First-principles data

As measured, In (I4/mmm) has a volume of 26.14 Å³/atom (diffraction). In [Pm-3m] was studied in PET-MAD-S 1.6 (machine-learned potential), where its volume equals 28 Å³ per atom. CoN [F-43m] (-1.2% uniaxial strain along [111]) was studied in DFT (r2SCAN), where its volume equals 9 Å³ per atom. Within PET-OMAD-S (machine-learned potential), PbBe₂Ge₂ [P4/nmm] (+4.5% uniaxial strain along [100]) is found to have a volume of 17 Å³ per atom. Within DFT-PBEsol, ThPt₂Si₂ [P4/nmm] (-3% biaxial strain in the (001) plane) is found to have a volume of 17 Å³ per atom. GaBNAs [P-6m2] was studied in PBEsol+D3(BJ) (remark: doubtful: it relaxed to a cell whose proportions differ from the given one's by over 8%), where its volume equals 16 Å³ per atom. In the lab, AlSb (F-43m) shows a volume of 28.86 Å³/atom (diffraction). Within DFT (LDA), AlSb [Pmmn] is found to have a volume of 23 Å³ per atom. CdAl₄ [R-3m] (-1% uniaxial strain along [11-20]) was studied in DFT-PBEsol, where its volume equals 17 Å³ per atom. When unstrained NiAl (Pm-3m) is measured, the volume is 11.96 Å³/atom (diffraction). Within PET-MAD-S 1.6 (machine-learned potential), B2 NiAl [Pm-3m] (+0.75% biaxial strain in the (111) plane) is found to have a volume of 12 Å³ per atom.